Calculated properties

* CuZnF5 (C2/m): r²SCAN (remark: doubtful: it includes the strain energy of another functional's geometry) formation enthalpy -1.97 eV per atom
* AlNdSi₂ (P3̄m1, No. 164): r²SCAN atomic volume 20.8 Å³ per atom
* TaMnNi5Rh (Pmmm): MS1 magnetic moment per atom 0.71 μ_B/atom
* α-AuTi: r²SCAN atomic volume 16.9 Å³ per atom [experiment: AuTi (Pm-3m): volume 17.23 Å³/atom (diffraction)]
* Pb₂Te₃ (C2/c, No. 15): HSE (remark: doubtful) CBM effective mass 0.22 m₀
* Ta₄HfCN₄ (R3m, No. 160): SCAN+rVV10 (remark: doubtful: it includes the strain energy of another functional's geometry) formation enthalpy -1.13 eV per atom
* Cd5Pb2S6Se (R3m): r²SCAN atomic volume 28.4 Å³ per atom
* SnIrFeMo (R3m, No. 160): GGA-PBEsol magnetic moment per atom 0.00 μ_B/atom
* W₃VC₂N₂ (P3m1, No. 156): PET-OMat-S (machine-learned potential) formation enthalpy -0.34 eV per atom
* ordered Y₂Te₀.₇₅Se₀.₂₅ (Amm2, No. 38): GGA-PBEsol elastic Debye temperature θD 257.3 K
* Ta4RhFe3 (P4/mmm): GGA-PBEsol magnetic moment per atom 0.42 μ_B/atom
* C₂H₆N₁₀S₂ (P1̄, No. 2), -1% biaxial strain in the (001) plane: r²SCAN+D3(BJ) E_strained − E_unstrained 0.332 meV per atom, mean in-plane normal stress in the tension-positive convention -0.517 GPa
* CsMnFeO6 (P-31c): MS0 (remark: not the ground state; doubtful: it includes the strain energy of another functional's geometry) total energy with respect to the P3̄1m-ordered phase 6.000 meV per atom
* NiPtF6 (P312): GGA-PBEsol CBM effective mass 1.26 m₀
* ordered ZrS₀.₅Te₁.₅ (P3̄m1, No. 164): rev-vdW-DF2 electronic DOS in a window of about ±0.4 eV centered on the Fermi energy 0.303 states/eV per atom
* KTlCl4 (I41/a), +1.5% biaxial strain in the (100) plane: evGW@r²SCAN calculated minimum direct band gap 6.073 eV
* AlB₃As₄ (R3m, No. 160), +1% uniaxial strain along [1-100]: MS1 calculated bandgap energy 0.36 eV
* NiCe (R3̄m, No. 166): OFR2 electronic DOS in a window of about ±0.2 eV centered on the Fermi energy 1.730 states/eV per atom, average band velocity magnitude at EF 2.609 10⁵ m/s, energy relative to the Cmcm phase 444.5 meV per atom
* α-Bi₂O₃, -1% uniaxial strain along [100]: evGW0@r²SCAN calculated minimum direct band gap 3.607 eV [experiment: unstrained Bi2O3 (β, tetragonal, P-421c): band gap 2.58 eV]
* Al₄Pt₉Ni₃ (Amm2, No. 38), on the lattice of Pd3Pt9Al4: r²SCAN electronic DOS in a window of about ±0.4 eV centered on the Fermi energy 0.708 states/eV per atom
* AlIr₅ (P4/mmm, No. 123): r²SCAN formation enthalpy 0.08 eV per atom
* AlHgY₂ (P4/mmm, No. 123), on the lattice of Y2ZnAl: GGA-PBEsol mean NN distance 3.058 Å, average nearest-neighbor distance at the 8-coordinate Hg site 3.097 Å
* CoCdMgAs₂O₈ (P1, No. 1), -0.8% biaxial strain in the (001) plane: r²SCANh calculated bandgap energy 2.53 eV
* CuBaSF (P4/nmm, No. 129): LDA atomic volume 17.7 Å³ per atom
* SnPbMg₂Se₄ (Pmm2, No. 25): GGA-PBEsol elastic Debye temperature θD 258.4 K, hole conductivity effective mass (directional harmonic mean) 0.270 m₀
* C₂₂H₁₂Te₄ (P1̄, No. 2): LDA (remark: doubtful) hole conductivity effective mass (directional harmonic mean) 2.428 m₀
* Ga₂PdPtV₂ (P6̄m2, No. 187): r²SCAN (remark: not the ground state; doubtful) ρ_calc 10.52 g/cm^3, mean NN distance 2.467 Å, length of lattice vector a 4.352 Å, unit-cell parameter c 5.226 Å, average nearest-neighbor distance at the 14-coordinate V site 2.802 Å
* Mo5Ni2 (C2/m), at 6 GPa: r²SCAN electronic DOS in a window of about ±0.2 eV centered on the Fermi energy 0.764 states/eV per atom
* 18R-ZnS (R3m, No. 160): GGA-PBEsol formation enthalpy -0.81 eV per atom [experiment: ZnS (phase not stated): formation enthalpy -205.98 kJ/mol, or -1.0674 eV/atom (298.15 K)]
* ordered Bi₂S₁.₅Te₁.₅ (Cm, No. 8): rev-vdW-DF2 (remark: doubtful: it relaxed to a cell whose proportions differ from the given one's by over 8%) CBM effective mass 0.20 m₀
* Cu₃Na₂RbP₂ (R3̄m, No. 166): GGA-PBEsol bulk modulus 36 GPa
* CoLaGe₃ (I4mm, No. 107), -2% biaxial strain in the (001) plane: GGA-PBEsol atomic volume 17.6 Å³ per atom [experiment: unstrained CoLaGe3 (I4mm): volume 18.67 Å³/atom (diffraction)]